Simulation summary

Crystal & Symmetry & Case & Method & Remark & top zone-centre optical mode [1/cm] & experiment \\
\hline
ScSbV2O8 & P2 & - & HSE06 & without LO-TO splitting & 971 & - \\
Ti$_{4}$Cr$_{4}$C$_{3}$N & I4mm & - & PBEsol & without LO-TO splitting & 687 & - \\
NbMoPt$_{4}$ & Pmmm & - & PBEsol & without LO-TO splitting & 215 & - \\
HfPtS4 & P-3m1 & +2% biaxial strain in the (0001) plane, other dimensions held & SevenNet-0+D3(BJ) (machine-learned potential) & without LO-TO splitting & 333 & - \\
cubic BAs & F-43m & -2% uniaxial strain along [001] & r2SCAN & without LO-TO splitting & 709 & unstrained BAs (zinc blende, F-43m): highest zone-centre phonon = 698 cm⁻¹ (single crystal, 294 K, Raman spectroscopy) \\
InAl$_{3}$AsP$_{3}$ & Amm2 & - & PET-OMat-S (machine-learned potential) & without LO-TO splitting & 403 & - \\
KCaCoH$_{6}$ & F-43m & - & PET-OMat-S+D3(BJ) (machine-learned potential) & without LO-TO splitting & 1804 & - \\
ω-Zr & P6/mmm & - & PBEsol & without LO-TO splitting & 148 & - \\
ScSi$_{2}$NbO$_{8}$ & I-4 & - & PET-OMat-S+D3(BJ) (machine-learned potential) & without LO-TO splitting & 874 & - \\
WAl$_{5}$ & R32 & +1.2% uniaxial strain along [1-100] & HSE06 & without LO-TO splitting & 410 & - \\
WMoNiAl & F-43m & - & BEEF-vdW & without LO-TO splitting & 303 & - \\
B5P3Sb2 & R3m & - & r2SCAN & without LO-TO splitting & 794 & - \\